Calculated properties

Within DFT (r2SCAN), AlB₂InN₄ (Pm) (+2% biaxial strain in the (010) plane) is found to have an atomic volume of 10.6 Å3/atom.

Within revPBE+D3(BJ), zinc-blende ZnS (-1% uniaxial strain along [111]) is found to have an atomic volume of 19.0 Å3/atom. In experiments on unstrained ZnS (F-43m), the volume is 19.84 Å³/atom (diffraction).

Within DFT-PBEsol, O₄TiW (I4̄m2) is found to have an atomic volume of 10.8 Å3/atom.

Within PET-OMat-S (machine-learned potential), GaAlSbBi (P3m1) (+0.75% biaxial strain in the (0001) plane) is found to have an atomic volume of 32.3 Å3/atom.

bismuth sodium titanate (P4mm) was studied in SevenNet-l3i5+D3(BJ) (machine-learned potential), where its atomic volume equals 12.4 Å3/atom.

Within revPBE, Ga3PAs2 (P63mc) is found to have an atomic volume of 23.5 Å3/atom.

Within DFT-PBE, AsO₁₀PSb₂ (C2) is found to have an atomic volume of 13.5 Å3/atom.

AsB₂N (P6̄m2) was studied in LDA+SOC, where its atomic volume equals 12.8 Å3/atom.